* InOF (Pmn21): r2SCAN+rVV10 volume per atom 13.5 Å3/atom; vs experiment: InOF (Fddd): volume 12.48 Å³/atom (diffraction)
* Rb2PtSe2 (Immm): r2SCAN+rVV10 calculated density 6.05 g cm⁻³, E_hull (compound itself excluded from the hull) -93 meV atom⁻¹, E_coh 3.68 eV atom⁻¹
* LiSH (Ama2): r2SCAN meta-GGA high-frequency relative permittivity 2.98, lowest optical phonon frequency at Γ 134 cm⁻¹, max. Gamma-point phonon frequency (incl. LO/TO splitting) 2660 cm⁻¹, average frequency ω_avg of the polar lattice vibrations 290 cm⁻¹
* NaLi2BN2 (I4mm): r2SCAN meta-GGA volume per atom 10.6 Å3/atom
* OsSiS (Pmn21): r2SCAN meta-GGA volume per atom 15.3 Å3/atom
* In13N3 (R3m): r2SCAN+rVV10 DOS at EF 0.25 per eV per atom
* KPtTl (F-43m): r2SCAN meta-GGA volume per atom 31.6 Å3/atom
* ScNb3In2C2 (P3m1): linear response in PBEsol λe-ph 0.17
* Cs2LiRhCl6 (P-3m1): r2SCAN+rVV10 magnetization M 0.00 μ_B/atom
* Ag4Hf3S8 (P4332): r2SCAN meta-GGA (remark: without LO-TO splitting) highest-frequency Γ mode without LO–TO splitting 357 cm⁻¹
* YNi2B2C (I4/mmm): r2SCAN, from the optical spectrum ωp,intra 4.70 eV; vs experiment: plasma energy 4.25 eV (by reflectance and electron energy loss)
* Ca2RhH6 (Fm-3m): r2SCAN meta-GGA ω_log (r2SCAN) 60.5 meV, λep⟨(ħω)²⟩ with the r²SCAN functional 3105 meV²
* Ni3MnO4 (C2/m): r2SCAN+U calculated density 6.41 g cm⁻³, E_hull (compound itself excluded from the hull) 10 meV atom⁻¹
* Li2BeSi (P63/mmc): r2SCAN meta-GGA magnetization M 0.00 μ_B/atom
* Rb2ZnGeSe4 (I-4): r2SCAN meta-GGA volume per atom 30.4 Å3/atom
* Ba(SCN)2 (Pmn21): HSE06 hybrid DFT theoretical bandgap 4.65 eV